[PBEsol+DMFT] orthorhombic TaNiP (#62), (010) facet, slab thickness = 3.6 Å: largest paramagnetic-state d-shell local moment at long times = 0.045 μB, instantaneous d-shell moment (maximum over sites) = 1.011 μB, quasiparticle mass enhancement factor m*/mb = 1.105
[r2SCAN meta-GGA] orthorhombic Zn2SnSiN4 (#31): computed widest DOS gap near the Fermi level EF = 1.601 eV, computed occupied-unoccupied gap = 1.601 eV
[HSE06 hybrid DFT] orthorhombic MoPd5 (#65), (010) facet, slab thickness = 5.8 Å (remark: doubtful: it includes the strain energy of another functional's geometry): specific surface energy = 1.29 J/m^2
[HISS] tetragonal YScAs (#129), (101) facet, slab thickness = 10.8 Å: WF = 2.78 eV
[SevenNet-0 (machine-learned potential)] Ca8Y (I4/mmm): bulk elastic modulus = 18 GPa
[SOGGA11-X] ferroelectric LiTaO3 (#161): computed widest DOS gap near the Fermi level EF = 7.559 eV, computed occupied-unoccupied gap = 7.559 eV [measured: band gap 4.8 eV (powder, UV-vis diffuse reflectance)]
[r2SCAN meta-GGA] rhombohedral Fe2TlSnO6 (#146), Ru_Fe (site 2 of 2), 1 in every 8 substituted (remark: doubtful): ΔE_sub = 2.12 eV
[SevenNet-l3i5 (machine-learned potential)] Hf6PdGa2 (P-62m), (10-10) surface, 13.5 Å film: specific surface energy = 1.32 J/m^2
[r²SCAN+rVV10] HfZrPtSe6 (Cm), sheet, 2 layers: ⟨dNN⟩ = 2.577 Å, geometric thickness (center to center of the outermost atoms) = 9.454 Å, average interlayer distance d = 6.205 Å
[GFN1-xTB (tight binding)] triclinic Al3Ga5P4As4 (#2) (remark: doubtful: it includes the strain energy of another functional's geometry): enthalpy of mixing ΔH_mix from the C2/m end members Al2PAs and Ga2PAs = -42.49 meV per atom
[r2SCAN meta-GGA] trigonal Cd2ZnS2Te (#156), (11-20) facet, slab thickness = 6.2 Å: specific surface energy = 0.27 J/m^2
[r2SCAN meta-GGA] alpha-cristobalite GeO2: computed widest DOS gap near the Fermi level EF = 4.199 eV, computed occupied-unoccupied gap = 4.199 eV [measured: GeO2 (rutile, P42/mnm): band gap 4.68 eV (10 K, optical absorption)]
[r2SCAN meta-GGA] NbWS2Te2, P_S (next to 2 Nb and 1 W) in a sheet, 1 in every 12 substituted: unit-cell parameter a = 3.439 Å, lattice constant b = 5.917 Å, geometric thickness (center to center of the outermost atoms) = 3.969 Å, relative change in area per atom = 0.330 %
[r2SCAN meta-GGA] tetragonal Hf2ZrNbN4 (#119), (100) facet, slab thickness = 11.2 Å: WF = 2.32 eV
[r²SCAN+rVV10] B2 NiMn (Pm-3m): D(E) averaged from about 0.4 eV below to about 0.4 eV above EF = 0.488 states/eV per atom, degree of spin polarisation around EF = -38.50 %, max. atomic spin moment ms = 3.861 μB
[DFT (PBEsol)] monoclinic Ti5Mo3C2N2 (#5), B_C (next to 3 Mo and 3 Ti), 1 in every 6 substituted: D(E) averaged from about 0.4 eV below to about 0.4 eV above EF = 0.636 states/eV per atom
[OFR2] tetragonal WMn2Si (#123), Mn_Si^{0}, 32-atom supercell (remark: doubtful: the moment doesn't fit the electron count, so bands are partly filled on this k-mesh): total spin moment ms of the cell = 1.819 μB, max. atomic spin moment ms = 2.235 μB
[optPBE-vdW] tetragonal Pt5Pd2Zn (#139), Au_Pt (next to 8 Pt and 4 Zn), 1 in every 25 substituted: D(E) averaged from about 0.4 eV below to about 0.4 eV above EF = 1.072 states/eV per atom
[MACE-MPA-0 (machine-learned potential)] orthorhombic La3ScO6 (#36), H_O (site 1 of 4), 1 in every 24 substituted: ΔE_sub = 4.85 eV
[r2SCAN meta-GGA] tetragonal MoCu5 (#123), (110) facet, slab thickness = 5.4 Å (remark: doubtful): D(E) averaged from about 0.2 eV below to about 0.2 eV above EF = 0.667 states/eV per atom
[r2SCAN meta-GGA] tetragonal MnGaGe (#129), Re_Ga, 1 in every 8 substituted: ΔE_sub = 0.91 eV
[HSE06 hybrid DFT] cubic CrIrGa2 (#225), (110) facet, slab thickness = 8.5 Å: WF = 4.87 eV
[r²SCAN+SOC] orthorhombic Mg2YAu (#63), (001) facet, slab thickness = 12.0 Å: computed band gap Eg = 0.00 eV
[MACE-MPA-0 (machine-learned potential)] TiVNi2Si2Ge2 (Fmmm) (remark: doubtful: it relaxed to a cell whose proportions differ from the given one's by over 8%): Voigt–Reuss–Hill shear modulus = 47.58 GPa, isotropic Young's modulus in the Voigt–Reuss–Hill (VRH) scheme = 129.8 GPa, highest phonon frequency at q = 0 for the cell used in the calculation = 349.6 1/cm, enthalpy of mixing ΔH_mix from the I4/mmm end members TiVNi2Si4 and TiVNi2Ge4 = 27.05 meV per atom, Poisson's ratio (Voigt–Reuss–Hill average) = 0.364, polycrystalline longitudinal sound velocity = 5.788 km/s
[HSE12] orthorhombic Zr3Sc3Sn2 (#69): D(E) averaged from about 0.4 eV below to about 0.4 eV above EF = 0.823 states/eV per atom
[HSE06 hybrid DFT] orthorhombic CuPSe (#62): D(E) averaged from about 0.4 eV below to about 0.4 eV above EF = 0.094 states/eV per atom
[DFT (PBEsol)] Ta2Nb4CN5 (C2/m): D(E) averaged from about 0.4 eV below to about 0.4 eV above EF = 0.281 states/eV per atom, Voigt–Reuss–Hill shear modulus = 211.1 GPa, isotropic Young's modulus in the Voigt–Reuss–Hill (VRH) scheme = 526.0 GPa, Poisson's ratio (Voigt–Reuss–Hill average) = 0.245, polycrystalline longitudinal sound velocity = 7.634 km/s, polycrystalline transverse sound velocity = 4.434 km/s
[PET-MAD-S 1.6 (machine-learned potential)] tetragonal CaIrGa3 (#107): frequency of the lowest Γ-point optical mode (negative values denote imaginary frequencies) = 83.66 1/cm
[DFT (PBEsol)] tetragonal TaMo3 (#123), V_Mo^{0} (site 3 of 4), 32-atom supercell: D(E) averaged from about 0.4 eV below to about 0.4 eV above EF = 0.682 states/eV per atom
[DFT (PBEsol)] tetragonal Y2RhAl8 (#123), Zn_Al (site 3 of 3), 12.5% Zn substitution: D(E) averaged from about 0.4 eV below to about 0.4 eV above EF = 0.296 states/eV per atom
[BEEF-vdW] hexagonal Sr2Ga3Al (#187), Si_Ga (site 2 of 3), 1 in every 12 substituted: D(E) averaged from about 0.4 eV below to about 0.4 eV above EF = 0.435 states/eV per atom
[HSE06 hybrid DFT] rhombohedral SnSi3S6 (#146) (remark: doubtful: it includes the strain energy of another functional's geometry): formation energy = -0.31 eV/atom